Computed values

GFN1-xTB (tight binding) predicts that germanium-I has a Poisson's ratio (Voigt–Reuss–Hill average) of 0.292, a polycrystalline longitudinal sound velocity of 4.805 km/s, a shear sound speed (polycrystalline) of 2.605 km/s and a Debye characteristic temperature from elastic data of 298.4 K. In the lab, it shows a Poisson's ratio of 0.278 (diamond cubic, 125 to 375 K), a longitudinal speed of sound of 5.41 km/s, a transverse speed of sound of 3.1 km/s (293 K) and a Debye temperature of 366 K (calorimetric, low-temperature limit).

DFT-PBEsol gives O9RuSr3TiZr (P3m1, no. 156) a Poisson's ratio (Voigt–Reuss–Hill average) of 0.274, a polycrystalline longitudinal sound velocity of 7.341 km/s, a shear sound speed (polycrystalline) of 4.098 km/s and a Debye characteristic temperature from elastic data of 584.9 K.

DFT-r2SCAN gives bcc lithium metal a Poisson's ratio (Voigt–Reuss–Hill average) of 0.353. Experiment gives it a Poisson's ratio of 0.36 (bcc, 298 K).

DFT-PBEsol predicts that MgCr2Se4 (Fd-3m) has a Poisson's ratio (Voigt–Reuss–Hill average) of 0.351, a polycrystalline longitudinal sound velocity of 4.608 km/s, a shear sound speed (polycrystalline) of 2.209 km/s and a Debye characteristic temperature from elastic data of 266.8 K.

DFT-PBEsol gives Ni2O8SiTiZn2 (Imm2, no. 44) a Poisson's ratio (Voigt–Reuss–Hill average) of 0.349, a polycrystalline longitudinal sound velocity of 7.264 km/s, a shear sound speed (polycrystalline) of 3.494 km/s and a Debye characteristic temperature from elastic data of 544.4 K.

DFT-r2SCAN predicts that rock-salt LiCl (Fm-3m) has a Poisson's ratio (Voigt–Reuss–Hill average) of 0.220, a polycrystalline longitudinal sound velocity of 5.760 km/s, a shear sound speed (polycrystalline) of 3.451 km/s and a Debye characteristic temperature from elastic data of 444.3 K. In the lab, LiCl (Fm-3m) shows a Poisson's ratio of 0.245 (298 K), a longitudinal speed of sound of 5.26 km/s (298 K), a transverse speed of sound of 3.046 km/s (rock salt, 295 K, Hill average of measured single-crystal constants, ultrasonic pulse) and a Debye temperature of 429 K (NaCl structure, 0 K, from elastic constants, low-temperature limit).

DFT-r2SCAN gives rocksalt zirconium carbide (Fm-3m, no. 225) a Poisson's ratio (Voigt–Reuss–Hill average) of 0.202, a polycrystalline longitudinal sound velocity of 8.370 km/s, a shear sound speed (polycrystalline) of 5.113 km/s and a Debye characteristic temperature from elastic data of 713.5 K. When ZrC (Fm-3m) is measured, the Poisson's ratio is 0.2 (single crystal, 298 K), the longitudinal speed of sound is 8.24 km/s (298 K) and the Debye temperature is 700 K (from elastic constants, per gram-atom of alloy).

DFT-r2SCAN predicts that B1 zirconium nitride has a Poisson's ratio (Voigt–Reuss–Hill average) of 0.252, a polycrystalline longitudinal sound velocity of 8.096 km/s, a shear sound speed (polycrystalline) of 4.665 km/s and a Debye characteristic temperature from elastic data of 672.3 K. Experimentally, ZrN (Fm-3m) has a Poisson's ratio of 0.25 and a Debye temperature of 515 K (calorimetric, heat capacity).

DFT (LDA) gives SnGe (F-43m) a Poisson's ratio (Voigt–Reuss–Hill average) of 0.228, a polycrystalline longitudinal sound velocity of 4.245 km/s, a shear sound speed (polycrystalline) of 2.520 km/s and a Debye characteristic temperature from elastic data of 276.1 K.

DFT (LDA) predicts that B1 hafnium nitride has a Poisson's ratio (Voigt–Reuss–Hill average) of 0.255, a polycrystalline longitudinal sound velocity of 6.189 km/s, a shear sound speed (polycrystalline) of 3.547 km/s and a Debye characteristic temperature from elastic data of 525.3 K. Measurements on HfN (Fm-3m) find a Poisson's ratio of 0.25 (cubic) and a Debye temperature of 421 K (B1, calorimetric, computed per mole of metal atoms, not per mole of all atoms, low-temperature specific heat).

PET-MAD-S 1.6 (machine-learned potential) gives Cl6Cs2PbSn (Fm-3m, no. 225) a Poisson's ratio (Voigt–Reuss–Hill average) of 0.324, a polycrystalline longitudinal sound velocity of 3.132 km/s, a shear sound speed (polycrystalline) of 1.597 km/s and a Debye characteristic temperature from elastic data of 162.1 K.

DFT-PBE gives B1 sodium bromide a Poisson's ratio (Voigt–Reuss–Hill average) of 0.258, a polycrystalline longitudinal sound velocity of 3.315 km/s, a shear sound speed (polycrystalline) of 1.892 km/s and a Debye characteristic temperature from elastic data of 207.4 K. Experiment gives it a Poisson's ratio of 0.26, a longitudinal speed of sound of 3.33 km/s (298 K), a transverse speed of sound of 1.912 km/s (NaCl structure, polycrystal, derived from elastic constants and density, VRH average) and a Debye temperature of 224 K (NaCl structure, from elastic constants, near 0 K).

GFN1-xTB (tight binding) gives Co3RuSi8 (Pm-3m, no. 221) a Poisson's ratio (Voigt–Reuss–Hill average) of 0.436, a polycrystalline longitudinal sound velocity of 6.189 km/s, a shear sound speed (polycrystalline) of 2.091 km/s and a Debye characteristic temperature from elastic data of 290.9 K.

revPBE+D3(BJ) predicts that aluminum (Fm-3m, no. 225) has a Poisson's ratio (Voigt–Reuss–Hill average) of 0.309, a polycrystalline longitudinal sound velocity of 7.121 km/s, a shear sound speed (polycrystalline) of 3.742 km/s and a Debye characteristic temperature from elastic data of 499.9 K. In the lab, it shows a Poisson's ratio of 0.33 (fcc), a longitudinal speed of sound of 6.42 km/s (298 K), a transverse speed of sound of 3.04 km/s (approximate) and a Debye temperature of 428 K (low-temperature value).

DFT-PBEsol gives stannous fluoride (Fm-3m, no. 225) a Poisson's ratio (Voigt–Reuss–Hill average) of 0.372, a polycrystalline longitudinal sound velocity of 4.525 km/s, a shear sound speed (polycrystalline) of 2.043 km/s and a Debye characteristic temperature from elastic data of 270.9 K. Experiment gives SnF2 (monoclinic, C2/c) a Poisson's ratio of 0.216 (single crystal, 293 K, Hill average of single-crystal constants, ultrasonic pulse) and a Debye temperature of 198.4 K (single crystal, 293 K, from elastic constants, from Hill average velocities).